Simulation summary

crystal	symmetry	measured	method	remark	energy of formation [eV/atom]
AgAlPt2F12	P-1	-	r2SCAN	-	-2.05
RePt2Ni	P4/mmm	-	PBEsol	-	0.11
MoAs	I41md	-	SCAN	doubtful: it includes the strain energy of another functional's geometry	-0.23
ZnSiPSb	Pmm2	-	PBEsol	-	-0.02
4H-zinc monosulfide	-	ZnS (F-43m): formation enthalpy = -206 kJ/mol (298 K, thermochemical tables)	PBE	-	-0.82
AgAuHgSiSe4	I-4	-	LDA	-	-0.15
InAlSn4As2	P-6m2	-	vdW-DF2	doubtful: it includes the strain energy of another functional's geometry	0.28
TiReS3Se	P3m1	-	MACE-MPA-0 (machine-learned potential)	doubtful: it includes the strain energy of another functional's geometry	-0.65